According to r2SCANh, YAlO<sub>3</sub> (yttrium aluminum oxide) (Pbcm, #57) has a static relative permittivity of 24.9. As measured, YAlO3 (phase not stated) has a static permittivity of 16 (77 K, at 10 GHz). At the HSE level, SrGe<sub>4</sub>O<sub>9</sub> (P321, #150) shows a static relative permittivity of 13.2. According to r²SCAN, monoclinic BiScO<sub>3</sub> has a static relative permittivity of 35.9. According to r²SCAN, ScAlO<sub>3</sub> perovskite (Pnma, #62) has a static relative permittivity of 18.2. At the r2SCANh level, Ca<sub>2</sub>LaSbO<sub>6</sub> (P2<sub>1</sub>/c, #14) shows a static relative permittivity of 31.1. According to HSE, Hf<sub>2</sub>ZrO<sub>6</sub> (hafnium zirconium oxide) (P2<sub>1</sub>/c, #14) has a static relative permittivity of 17.6. According to HSE, ordered Sr<sub>0.5</sub>Ca<sub>2.5</sub>WO<sub>6</sub> (R3, #146) has a static relative permittivity of 17.3. According to r²SCAN, Ba<sub>3</sub>Y<sub>2</sub>Ag<sub>2</sub>O<sub>5</sub>Te<sub>2</sub> (Cmc2<sub>1</sub>, #36) has a static relative permittivity of 25.3. At the r²SCAN level, CdSc<sub>2</sub>Ga<sub>4</sub>TiO<sub>12</sub> (P-1, #2) shows a static relative permittivity of 13.9. According to r²SCAN, Hf<sub>3</sub>GeO<sub>8</sub> (P-43m, #215) has a static relative permittivity of 19.5. According to HSE, MgHfO<sub>3</sub> (magnesium hafnium oxide) (R3c, #161) has a static relative permittivity of 16.0. According to r²SCAN, BaPa2O6 (C2/m) has a static relative permittivity of 31.2. At the r2SCAN, with HSE06's ε∞ level, Gd2MgHfO6 (P21/c) shows a static relative permittivity of 22.2. At the HSE level, Ca<sub>5</sub>Mg<sub>4</sub>V<sub>6</sub>O<sub>24</sub> (calcium magnesium vanadium oxide) (I4<sub>1</sub>22, #98) shows a static relative permittivity of 10.5. According to r²SCAN, Ba<sub>3</sub>Sc<sub>2</sub>Te<sub>2</sub>O<sub>12</sub> (Pn-3m, #224) has a static relative permittivity of 17.7. According to r²SCAN, NdSc(BO<sub>3</sub>)<sub>2</sub> (R-3, #148) has a static relative permittivity of 16.4. According to r²SCAN, Ra3(AsO4)2 (P-3) has a static relative permittivity of 8.1. At the HSE level, Ca<sub>2</sub>LaGa<sub>3</sub>ZrSi<sub>2</sub>O<sub>14</sub> (C2, #5) shows a static relative permittivity of 18.2. According to HSE, X1-La<sub>2</sub>SiO<sub>5</sub> has a static relative permittivity of 14.2. At the r2SCAN0 level, RbCa<sub>23</sub>Zr<sub>3</sub>TaO<sub>32</sub> (Fmm2, #42) shows a static relative permittivity of 11.9. At the r²SCAN level, NaBeAsO<sub>4</sub> (I-4, #82) shows a static relative permittivity of 6.0. At the r²SCAN level, Sc<sub>2</sub>HfO<sub>5</sub> (scandium hafnium oxide) (C2/c, #15) shows a static relative permittivity of 19.6. According to r²SCAN, fergusonite LaNbO<sub>4</sub> has a static relative permittivity of 23.7. In the lab, it shows a static permittivity of 19.3 (powder, microwave dielectric measurement). At the r²SCAN level, Hf<sub>3</sub>SnO<sub>8</sub> (hafnium tin oxide) (Cmmm, #65) shows a static relative permittivity of 21.4. Measurements on Hf3SnO8 (alloy, Pbcn) find a static permittivity of 13 (dielectric measurement).